formula	space group	system	method	bulk modulus K [GPa]	experiment
gamma-copper iodide	-	-	GGA-PBEsol	49	bulk modulus = 35.5 GPa
tetragonal magnesium hydride	-	-	GGA-PBEsol	52	bulk modulus = 45 GPa (TiO2 type)
Al2SeS	R3m	-	rev-vdW-DF2	32	-
rutile-type ruthenium(IV) oxide	-	-	GGA-PBEsol	285	bulk modulus = 270 GPa
WMo3	P4/mmm	-	GGA-PBEsol	292	-
tetragonal Zn2SSe	No. 115	-	GGA-PBEsol	72	-
half-Heusler NiLuSb	-	-	PET-OMAD-S (machine-learned potential)	107	-
zinc-blende GaAs	F-43m	-1.5% biaxial strain in the (111) plane	GGA-PBEsol	78	unstrained GaAs (F-43m): bulk modulus = 74.8 GPa